First-principles data

Tl2HgSnTe4 in I-42m by HSE06 hybrid DFT => calculated min. direct gap 0.81 eV
Zr2CAs in P6_3/mmc by the RPA on formation and cohesion (on PBEsol's orbitals) => atomisation energy per atom within the random phase approximation (RPA) 6.56 eV/atom
spinel Rh2MgO4 by HSE06 hybrid DFT => calculated band gap 3.10 eV
InSnTe in R-3m by r²SCAN+rVV10 => mean atomic volume 36.0 Å3/atom
Zn2Pt2K in I4/mmm by r2SCAN meta-GGA => ΔHf -0.35 eV/atom
PdRb4C16Cl6 in Cm by r²SCAN+rVV10 => calculated derivative of the energy gap with respect to ln V 1.07 eV, band gap pressure coefficient -47.4 meV per GPa
MoScB4 in R-3m by r2SCAN meta-GGA => ρ 5.37 g/cm^3, E_hull (compound itself excluded from the hull) 73 meV atom⁻¹, E_coh per atom 6.44 eV/atom, D(EF) 0.20 per eV per atom
Hf3Co3SbTe3 in R3m by HSE06 hybrid DFT => calculated band gap 0.00 eV
Al2GeO5 in C2/c by r2SCAN meta-GGA => shear modulus μ 138 GPa, Young modulus 347 GPa
Fe4Bi2Sr2O11 in Amm2 by r2SCAN meta-GGA => maximum on-site magnetic moment 3.61 μB, μ_0M_s 0.00 T, energy of the lowest non-ferromagnetic order relative to the ferromagnetic state -352 meV per magnetic atom
ScCu5Se4 in I-4 by r²SCAN+rVV10 => ρ 6.05 g/cm^3, E_hull (compound itself excluded from the hull) 108 meV atom⁻¹, E_coh per atom 4.07 eV/atom
FeSmN2 in P4/mmm by r2SCAN meta-GGA (remark: 4f moments left out) => magnetic moment per atom 0.00 Bohr magnetons per atom
V2NaF6 in P4_2/mnm, transition: Curie by r²SCAN linear response => spin-wave bandwidth (linear response) 91 meV, linear-response spin-wave stiffness constant 92 meV Å²
BiBaO2I in Cmcm, gap: HSE06, wavelength: 589, thickness: 500 by r²SCAN+rVV10 with independent particles and HSE06's gap, where absorption reaches 1 per μm (remark: by direct transitions alone, 0.46 eV above the indirect gap) => optical absorption edge taken at α = 1 μm⁻¹ 4.42 eV
TlLuSe2O6 in P-3m1 by r2SCAN meta-GGA => magnetic moment per atom 0.00 Bohr magnetons per atom
SnNaC3 in P-3m1 by r²SCAN+rVV10 => magnetic moment per atom 0.00 Bohr magnetons per atom
Sc2Ni3O6 in C2/m by r²SCAN+U => ρ 5.17 g/cm^3, E_hull (compound itself excluded from the hull) 79 meV atom⁻¹
BaZnSe2O6 in P2_12_12_1 by r²SCANh => mean atomic volume 16.2 Å3/atom
SnZrY in Pnma, spin-paired calculation by r2SCAN meta-GGA => shear modulus μ 30 GPa, Young modulus 80 GPa
TcAs in Pnma by r²SCAN+rVV10 => mean atomic volume 15.1 Å3/atom
V3O2(PO4) in P-1 by r²SCAN+rVV10 => ΔHf -2.52 eV/atom
VB in Pnma by DFT (PBE) => ΔHf -0.85 eV/atom; vs observed: VB (Cmcm): formation enthalpy = -33.1 kcal/mol, or -0.718 eV/atom (298 K)
zinc-blende cobalt(II) oxide by PBE+U => magnetic moment per atom 0.00 Bohr magnetons per atom
CuAu-ordered CuInS2 in P-4m2 by DFT (PBE) => mean atomic volume 21.8 Å3/atom; vs observed: CuInS2 (I-42d): volume = 21.20 Å³/atom (diffraction)
InAu3 in R-3m by r2SCAN meta-GGA => mean atomic volume 18.4 Å3/atom; vs observed: InAu3 (Pmmn): volume = 17.98 Å³/atom (diffraction)
Ta2W3Re2Ni2 in I4/mmm by r2SCAN meta-GGA => magnetic moment per atom 0.00 Bohr magnetons per atom
Sn2Ga3Zn3Ni8 in Pm-3m, spin-paired calculation by r2SCAN meta-GGA => ρ 9.10 g/cm^3, E_coh per atom 3.76 eV/atom, D(EF) 0.433 per eV per atom
TiFe11Ni12O32 in R-3m by r²SCAN+U => ρ 5.42 g/cm^3, E_hull (compound itself excluded from the hull) 7 meV atom⁻¹, D(EF) 0.22 per eV per atom
CsSnBi in P63mc by HSE06 hybrid DFT => ΔHf -0.31 eV/atom
Ni4Y4Si7 in Cmcm, temperature: 1600 by PET-MAD => linear thermal expansivity α averaged over 300–1600 K in MD with a foundation potential 12.8 ppm/°C, thermal expansion anisotropy (max − min over the cell axes) from 300 K to 1600 K in MD with a universal interatomic potential 2.8 ppm/°C
NbInCs2Se4 in C2 by HSE06 hybrid DFT => calculated min. direct gap 1.98 eV
RbLiF2 in C2/c by HSE06 hybrid DFT => calculated band gap 8.56 eV